PBE+D3(BJ) run on zinc blende AlP finished: average electronic part of the relative permittivity = 8.124, orientationally averaged refractive index in the long-wavelength limit = 2.850, birefringence Δn (n_e − n_o) = 0.000 [measured: electronic permittivity 7.54, refractive index 3.027 (zincblende, 300 K)]